Formula	Symmetry	System	Method	Remark	Result	measured
C<sub>2</sub>HgN<sub>2</sub>Se<sub>2</sub>	P2<sub>1</sub>/c, monoclinic	-1% uniaxial strain along [010]	HSE06+D3	-	computed electronic band gap 3.28 eV	-
barium hafnium manganese oxide Ba<sub>3</sub>HfMn<sub>2</sub>O<sub>9</sub>	P-3m1, trigonal	+1.5% shear strain between [0001] and [11-20]	GGA-PBEsol	-	max. atomic spin moment m<sub>s</sub> 2.544 μ_B; elastic strain energy 0.949 meV per atom; shear stress 1.631 GPa	-
CaMg2MnSe4	Fmmm	-	r²SCAN	-	electron effective mass 0.30 m0	-
RbKNaAs	P63mc	-	r²SCAN	-	volume per atom 34.1 Å^3/atom	-
PtIrCu<sub>2</sub>Al<sub>2</sub> intermetallic	Fmm2, orthorhombic	-	HSE	-	volume per atom 14.5 Å^3/atom	-
CO<sub>3</sub>Pb	Pmmn, orthorhombic	at 8 GPa	r2SCAN+rVV10	doubtful	hole conductivity effective mass (directional harmonic mean) 2.413 m0	-
MAX-phase CGaTa<sub>2</sub>	-	-	r²SCAN	-	lattice constant a 3.108 angstrom; unit-cell parameter c 13.58 angstrom; calculated density 12.97 g/cm^3; average distance from each atom to its closest neighbor 2.336 angstrom; minimum first-shell coordination distance d<sub>min</sub> of Ta 2.179 angstrom; longest Ta–X distance (X = first-shell neighbor) 2.179 angstrom	a = 3.104, c = 13.57 Å (cell quoted from ICSD 617926), density = 13.01 g/cm³ (X-ray diffraction)
Lu2Al3P3S3	Pmm2	-	r²SCAN	-	volume per atom 24.9 Å^3/atom	-